Calculated properties

Compound	Symmetry	System	Functional	Remark	Result	measured
Ag2MgPb	P63/mmc	-	DFT (PBE)	-	cell volume per atom 23.3 Å^3/atom	-
Hf2Zr2TiN5	Immm	-	DFT (PBEsol)	-	average DOS within approximately ±0.2 eV of the Fermi level 0.329 states/eV per atom	-
MgPbO2	-	sheet, -3% biaxial strain in its plane	RPBE	-	total energy per atom referenced to zero strain 21.06 meV/atom; mean normal membrane stress (tension positive) -2.881 N/m	-
Pt4Au3	R3m	-	EAM (force field)	-	C44 27.75 GPa	-
LT-TiPtGe	-	-0.5% biaxial strain in the (111) plane	PET-MAD-S 1.6 (machine-learned potential)	-	cell volume per atom 17.4 Å^3/atom	-
YCo3	R-3m	-1.6% biaxial strain in the (0001) plane	DFT (PBEsol)	doubtful	total energy per atom referenced to zero strain 4.999 meV/atom	-
boron nitride (BN)	F-43m	-1.6% biaxial strain in the (001) plane	DFT (PBE)	-	density 3.552 g/cm^3; mean distance to the closest neighbouring atom 1.556 Å; distance from nitrogen to the closest atom in its first coordination shell 1.556 Å; distance from N to its farthest first-shell neighbor 1.556 Å; lattice strain Δd/d_0 of the (001) planes 0.683 %	unstrained BN (c-BN, F-43m): density 3.487 g/cm³ (298 K)
fcc nickel	-	at 12 GPa	DFT (PBEsol)	-	lattice constant a 3.409 Å; density 9.838 g/cm^3; mean distance to the closest neighbouring atom 2.411 Å; distance from nickel to the closest atom in its first coordination shell 2.411 Å; distance from Ni to its farthest first-shell neighbor 2.411 Å; volume change -4.562 %	Ni (Fm-3m) at ambient pressure: density 8.9 g/cm³ (fibre); Ni (fcc, Fm-3m) at ambient pressure: a = 3.524 Å
Ba2CoSi2O7	P-421m	spins ferromagnetic	DFT (PBEsol)	-	cell volume per atom 15.2 Å^3/atom	Ba2CoSi2O7 (P-421m): volume 14.85 Å³/atom (293 K, diffraction)
CuAu-ordered Ga2PAs	P-4m2	-0.5% biaxial strain in the (001) plane	DFT (PBE)	-	cell volume per atom 22.1 Å^3/atom	-
BaSrZrTiO6	Pmm2	-1.5% uniaxial strain along [001]	vdW-DF-C09	-	total energy per atom referenced to zero strain 2.228 meV/atom; σ (uniaxial, tension positive) -3.565 GPa	-
indium monotelluride (InTe)	P63/mmc	-	DFT (PBE)	doubtful: it includes the strain energy of another functional's geometry	E − E(I4/mcm) 55.83 meV/atom	-
TaSnS2Se2	-	isolated sheet	DFT (PBE)	-	formation energy -0.61 eV atom⁻¹	-
SnMgTe2	R-3m	at 3 GPa	DFT (PBEsol)	-	cell volume per atom 27.2 Å^3/atom	-
In3Al2GaN3As3	Cm	-	PET-MAD-S 1.6 (machine-learned potential)	-	Voigt–Reuss–Hill shear modulus 43.26 GPa; polycrystalline Young's modulus (Hill) 112.0 GPa; Hill-averaged Poisson ratio 0.294; theoretical Vickers hardness (H_v, empirical model) 6.533 GPa; polycrystalline longitudinal elastic wave velocity v_l 5.244 km s⁻¹; isotropic aggregate V_S 2.832 km s⁻¹	-
SnGeSi2O8	Pmmm	+1% biaxial strain in the (001) plane	DFT (PBEsol)	-	m_h* (harmonic average over directions) 1.446 m_0; total energy per atom referenced to zero strain 3.691 meV/atom; mean biaxial stress (tension positive) 6.673 GPa	-
TaGa3	I4/mmm	-	DFT (PBE)	-	cell volume per atom 16.2 Å^3/atom	volume 16.05 Å³/atom (diffraction)
PtNiGe2	Pmc21	-0.8% biaxial strain in the (001) plane	PET-OMat-S (machine-learned potential)	-	cell volume per atom 15.1 Å^3/atom	-
ZrHf2TiSe8	C222	-	DFT (PBE)	-	density 5.982 g/cm^3; mean distance to the closest neighbouring atom 2.604 Å; lattice constant a 7.455 Å; lattice parameter b 11.26 Å; cell length c 7.458 Å; average Se-site bond length (3 nearest neighbors) 2.639 Å	-
W2S3Se	-	isolated sheet, on the lattice of Re2S3Se	DFT (PBEsol)	doubtful	electron affinity χ 3.97 eV	-
InAlAsSb	Pmm2	-	PET-OMat-S (machine-learned potential)	-	cell volume per atom 29.7 Å^3/atom	-
Mg3Zn4O7	R3m	+2% biaxial strain in the (11-20) plane	SevenNet-l3i5 (machine-learned potential)	-	cell volume per atom 12.6 Å^3/atom	-
InGaAlN3	P3m1	at 3 GPa	PET-OMat-S (machine-learned potential)	-	cell volume per atom 12.5 Å^3/atom	-
MgGa2S2Se2	C2	-	SevenNet-l3i5 (machine-learned potential)	without LO-TO splitting	highest optical phonon frequency at Γ 333 cm^-1	-